Simulation summary

At the SCAN level, Be1 Ge2 Mg1 N4 (space group Ama2) shows a calculated Eg of 2.20 eV.
According to hybrid DFT (HSE06), a (110) slab of Au2 Hf1 Zn1 (about 9 Å thick) has a calculated Eg of 0.00 eV.
At the DFT (r2SCAN) level, Fe3 Ga1 Si2 (space group P6/mmm) shows a calculated Eg of 0.00 eV.
At the hybrid DFT (HSE06) level, Sn1 V2(101) surface (space group I4/mmm) (6.1 Å film) shows a calculated Eg of 0.00 eV.
At the DFT-PBEsol level, Pd1 Rh2 Ru1(110) surface (space group P4/mmm) (5.7 Å film) shows a calculated Eg of 0.00 eV.
According to HISS, Ag2 Cu1 Sb3 Sn3 (space group R3) has a calculated Eg of 0.00 eV.
According to hybrid DFT (HSE06), Al7 Ti3(110) surface (space group C2/m) (7.5 Å film) has a calculated Eg of 0.00 eV.
At the DFT-PBEsol level, Cu1 Sb2 Tb1(100) surface (space group P4/nmm) (8.6 Å film) shows a calculated Eg of 0.00 eV.
According to hybrid DFT (HSE06), K2Mg2AsSb (space group P4mm) has a calculated Eg of 1.70 eV.
At the DFT (r2SCAN) level, a (010) slab of C5 Hf3 Nb1 V1 (about 9 Å thick (on the ordered crystal's own axes)) shows a calculated Eg of 0.00 eV.
At the DFT-PBEsol level, In3 Ni1 Pd1(11-20) surface (space group P-3m1) (6.7 Å film) shows a calculated Eg of 0.00 eV.
According to hybrid DFT (HSE06), ordered Mg0.5Hg0.5O(001) surface (space group C2/c) (5.3 Å film) has a calculated Eg of 3.96 eV.
At the DFT (LDA) level, In3Se (space group R-3m) shows a calculated Eg of 0.00 eV.
At the HSE03 level, Ca4 F2 O3(110) surface (space group C2/m) (12.6 Å film) shows a calculated Eg of 3.18 eV.
According to DFT-PBEsol, a (100) slab of Ag1 Mg1 Sr1 (about 9 Å thick (on the ordered crystal's own axes)) has a calculated Eg of 0.00 eV.
At the hybrid DFT (HSE06) level, Al4 Cu2 Ir2 Ru1(100) surface (space group I-4m2) (4.0 Å film) shows a calculated Eg of 0.20 eV.
According to r²SCAN+SOC, Mg2 Pd3 Sn2(11-20) surface (space group R3m) (11.2 Å film) has a calculated Eg of 0.00 eV.
According to r²SCAN+D3(BJ)-ATM, the (10-10) surface of Mg3RhCu2 (space group P-3m1) (15.2 Å film) has a calculated Eg of 0.00 eV.
According to HISS+SOC, a 2D sheet of MoO2Cl2 (molybdenum dioxydichloride) (space group Pmc21) (2 layers) has a calculated Eg of 3.70 eV.
At the HSE12 level, the (100) facet of GeO2 (germanium oxide) (space group Pnma) (9.7 Å film) shows a calculated Eg of 5.14 eV. When bulk GeO2 (rutile, P42/mnm) is measured, the band gap is 4.68 eV (10 K, optical absorption).
According to GW (G₀W₀@r²SCAN), K2 Mg1 S4 Zr1 (space group P2/m) has a calculated Eg of 2.71 eV.
At the HSEsol level, BaCoO3 (space group Cmcm) shows a calculated Eg of 2.29 eV.
At the HSEsol level, a (001) slab of Cu4 Pt1 (about 7 Å thick) shows a calculated Eg of 0.00 eV.
According to HISS, F4 Mg1 Mn1(001) surface (space group C2/c) (5.5 Å film) has a calculated Eg of 6.19 eV.